Computed values

We ran GGA-PBE on a SnCs2Br2I4(1 0 1) slab (I4/mmm) (film 6.8 angstroms in thickness) and found that its nearest-neighbor distance averaged over all atoms is 3.014 Å, its slab thickness between the outermost nuclei is 3.499 Å and its shortest nearest-neighbor distance is 2.690 Å.

When the (100) surface of Pb5S2Se2Te (I4mm) (4.3 Å film) is calculated with GGA-PBEsol, the E_vac − E_VBM is 4.84 eV.

We ran GGA-PBE on ZrSn3AsTe7 (R-3m) (middle pair) and found that its electronic density of states near the Fermi level (within about 0.4 eV) is 0.574 states/eV per atom.

We ran GGA-PBE on a neutral Te-on-In antisite defect in InYBa2Te5 (P2_1) (supercell of 36 atoms) and found that its M_tot per cell is 1 μB and its largest on-site spin moment is 0.270 μB.

When B substituting for Si in ZnSnSi2O7 (C2) (1 in 6) is calculated with GGA-PBEsol, the M_tot per cell is 1 μB and the largest on-site spin moment is 0.315 μB.

When rhombohedral Sb (R-3m) is calculated with SCAN (remark: doubtful), the electronic density of states near the Fermi level (within about 0.4 eV) is 0.187 states/eV per atom.

When CrFe2 (Fmmm) is calculated with PET-OMat-S (machine-learned potential) (remark: not the ground state; without LO-TO splitting), the maximum zone-center phonon frequency (no LO-TO splitting) is 280 cm^-1.

When Sc3InAlN5 (Imm2) is calculated with vdW-DF, the harmonic mean of the directional hole effective masses is 0.483 m_e.

We ran PET-MAD-S 1.6 (machine-learned potential) on a GaIn3Te2Se2(1 0 0) slab (C2) (film 4.1 angstroms in thickness) and found that its E_surf is 0.18 J m⁻².

We ran LDA on SiGe5C6 (P31m) and found that its calculated bandgap is 0.72 eV.

When ZrPbO3 (P4mm) is calculated with LDA, the cell volume per atom is 13.9 Å³ per atom. As measured, ZrPbO3 (Pbam) has a volume of 14.27 Å³/atom (100 K, diffraction).

When W3SiC4 (P-43m) is calculated with PET-OMat-S (machine-learned potential), the bulk modulus B is 235 GPa.

We ran PBE+D3(BJ) on a nanosheet of SnSSe (C2/m) (2L) and found that its E_vac − E_VBM is 6.08 eV.

When zinc-blende SiC is calculated with WC, the elastic Debye temperature θ_D is 1153 K. When it is measured, the Debye temperature is 1200 K (3C, 300 K).

When a sheet of Ge4SSe3 is calculated with HSE03, the E_vac − E_VBM is 4.39 eV.

When the (010) surface of CdZnO2 (Pmn21) (6.1 Å film) is calculated with GGA-PBE, the E_vac − E_VBM is 5.66 eV.

When an Al4Sr(1 0 0) slab (I4/mmm) (film 6.6 angstroms in thickness) is calculated with PET-MAD-S 1.6 (machine-learned potential), the E_surf is 0.90 J m⁻².

We ran LDA on a chalcopyrite InCuS2(1 1 0) slab (I-42d) (film 7.8 angstroms in thickness) and found that its E_vac − E_VBM is 5.38 eV. Experimentally, InCuS2 (I-42d) has an ionisation energy of 5.05 eV.

We ran GGA-PBEsol on AlB3P4 (P-43m) and found that its Voigt–Reuss–Hill shear modulus is 102.3 GPa, its polycrystalline Young's modulus (Hill) is 245.3 GPa, its enthalpy of mixing ΔH_mix from the F-43m end members BP and AlP is 258.2 meV per atom, its ν_VRH is 0.199, its Vickers hardness (empirical model) is 15.45 GPa and its longitudinal acoustic velocity (polycrystalline average) is 9.892 km s⁻¹.

We ran HSE06@PBE on beta-AlH3 and found that its calculated bandgap is 4.22 eV. In experiments on AlH3 (R-3c), the optical gap is 3.72 eV (powder, UV-vis diffuse reflectance absorption edge).

When GaAlAsSb (R3m) is calculated with GGA-PBE (remark: doubtful), the CBM effective mass is 0.11 m_e.

We ran rev-vdW-DF2 on a neutral S vacancy in HfWS2Te2 (P-6m2) (supercell of 24 atoms) and found that its electronic density of states near the Fermi level (within about 0.4 eV) is 0.352 states/eV per atom.

When the (11-20) surface of Zn2SSe (R3m) (5.8 Å film) is calculated with HSEsol, the calculated direct gap E_g,dir is 3.269 eV.

We ran AM05 on a BiPdSb(0 0 1) slab (P-1) (film 12.6 angstroms in thickness) and found that its electronic density of states near the Fermi level (within about 0.2 eV) is 0.496 states/eV per atom.